Task: estimate the r²SCAN result for AlPO<sub>4</sub>-20.
Answer: E<sub>f</sub> -2.84 eV per atom
In the lab, AlPO4 (P3221) shows a formation enthalpy of -1734 kJ/mol (298.15 K, HF solution calorimetry of Juza et al.).

Task: estimate the GGA-PBE result for BeB<sub>2</sub>O<sub>4</sub> [P2<sub>1</sub>, monoclinic].
Answer: V/N 7.3 A^3/atom

Task: estimate the r2SCAN+D4 result for P<sub>4</sub>I<sub>8</sub>N<sub>2</sub>H<sub>6</sub> [P1, triclinic].
Answer: E<sub>f</sub> -0.15 eV per atom

Task: estimate the GGA-PBE result for Pt<sub>4</sub>CeB [P6/mmm, hexagonal].
Answer: bulk modulus K 180 GPa

Task: estimate the r²SCAN result for TaTiAlO<sub>6</sub> [P2, monoclinic].
Answer: V/N 10.1 A^3/atom

Q: What does PBEsol+U+V (U and V by linear response) give for MnKCl<sub>3</sub> [Pnma, orthorhombic] (element: Mn)?
A: The largest magnetic moment on any atom calculated with PBEsol+U+V is 4.43 μ_B.

Q: What does HSE give for WTe<sub>2</sub> [Pnma, orthorhombic]?
A: The calculated band-gap energy is 0.00 eV.
When WTe2 (1T', 6-layer polytype) is measured, the band gap is 0.06 eV (quantum spin Hall monolayer on bilayer graphene/6H-SiC, scanning tunneling spectroscopy).

Q: What does r2SCAN+rVV10 give for Au<sub>2</sub>SiS<sub>4</sub> [P2/c, monoclinic]?
A: The E<sub>f</sub> is -0.29 eV per atom.

Task: estimate the GGA-PBE result for PbAgF<sub>6</sub> [P-1, triclinic].
Answer: site magnetic moment (max.) 0.50 μ_B, J<sub>s</sub> 0.00 T and energy advantage of parallel spin alignment over the best alternative arrangement -11 meV per magnetic atom

Task: estimate the r²SCAN result for IrTiP [P6<sub>3</sub>mc, hexagonal].
Answer: magnetic moment per atom 0.00 μB per atom

Task: estimate the GGA-PBEsol result for TlIn3Se4 [P4/nbm].
Answer: E<sub>f</sub> -0.45 eV per atom

Q: What does HSE give for FeCuAc<sub>2</sub>O<sub>6</sub> [R-3, rhombohedral]?
A: The bandgap calculated with the HSE06 hybrid functional is 1.12 eV.

Q: What does r2SCAN+rVV10 give for CuBaF<sub>4</sub> [I4/mcm, tetragonal]?
A: The E<sub>f</sub> is -3.04 eV per atom.

Q: What does r2SCAN+U give for Mn<sub>2</sub>Na<sub>3</sub>O<sub>5</sub> [P-1, triclinic] (remark: the magnetic order is undecided)?
A: The site magnetic moment (max.) is 3.41 μ_B, the J<sub>s</sub> is 0.79 T and the energy advantage of parallel spin alignment over the best alternative arrangement is 0.0 meV per magnetic atom.

Q: What does r2SCAN+rVV10 give for K<sub>2</sub>MgCr<sub>2</sub>O<sub>8</sub>·2H<sub>2</sub>O [P-1, triclinic]?
A: The calculated band-gap energy is 3.16 eV.

Task: estimate the r2SCAN+rVV10 result for AgKH<sub>2</sub> [I4/mcm, tetragonal].
Answer: calculated band-gap energy 0.49 eV

Q: What does r²SCAN give for GdCsO<sub>2</sub> [R-3m, rhombohedral]?
A: The E<sub>f</sub> is -2.81 eV per atom.

Task: estimate the r²SCAN result for BaS2 [C2/c].
Answer: E<sub>f</sub> -1.67 eV per atom

Task: estimate the r2SCAN+U+rVV10 result for MnI2 [Pbcn].
Answer: V/N 33.0 A^3/atom

Task: estimate the r²SCAN result for CuVS2 [P31m].
Answer: site magnetic moment (max.) 1.80 μ_B, J<sub>s</sub> 0.00 T and energy advantage of parallel spin alignment over the best alternative arrangement -1 meV per magnetic atom

Q: What does r2SCAN+rVV10 give for TlGdS2 [R-3m]?
A: The V/N is 26.3 A^3/atom.

Q: What does r²SCAN give for Th<sub>3</sub>Pb<sub>7</sub>Si<sub>6</sub>O<sub>25</sub> [P3, trigonal]?
A: The electronic dielectric permittivity ε<sub>el</sub> (r2SCAN meta-GGA) is 4.04.

Q: What does r2SCAN+rVV10 give for TcBr3 [R-3c]?
A: The site magnetic moment (max.) is 1.49 μ_B, the J<sub>s</sub> is 0.00 T, the magnitude of the spin polarization at the Fermi level is 0.0 % and the energy advantage of parallel spin alignment over the best alternative arrangement is -44 meV per magnetic atom.

Task: estimate the r²SCAN result for ThSO<sub>7</sub>Se [Pmn2<sub>1</sub>, orthorhombic].
Answer: magnetic moment per atom 0.00 μB per atom

Q: What does HSE give for LuScN2 [R-3m]?
A: The calculated minimum direct energy gap is 1.73 eV.

Q: What does HSE give for Zr<sub>2</sub>Li<sub>3</sub>KBr<sub>12</sub> [C2, monoclinic]?
A: The calculated minimum direct energy gap is 3.95 eV.

Task: estimate the r²SCAN result for half-Heusler PdScSb [F-43m, cubic].
Answer: V/N 21.2 A^3/atom

Task: estimate the r²SCAN result for rhombohedral NiF<sub>3</sub> [R-3c, rhombohedral].
Answer: V/N 10.7 A^3/atom

Q: What does r2SCAN+rVV10 give for In<sub>2</sub>RaTe<sub>4</sub> [I422, tetragonal]?
A: The ρ<sub>calc</sub> is 5.89 g/cm^3, the formation energy ΔE<sub>cp</sub> relative to the most competing phases is 9 meV atom⁻¹ and the cohesive energy of the solid is 3.35 eV per atom.

Task: estimate the r2SCAN+rVV10 result for KC<sub>2</sub>N<sub>3</sub> [Cm, monoclinic].
Answer: magnetic moment per atom 0.00 μB per atom

Task: estimate the r²SCAN result for MoF<sub>3</sub> [R-3c, rhombohedral].
Answer: E<sub>f</sub> -2.60 eV per atom

Q: What does GGA-PBE give for Li<sub>14</sub>Si<sub>5</sub> [R-3m, rhombohedral]?
A: The magnetic moment per atom is 0.00 μB per atom.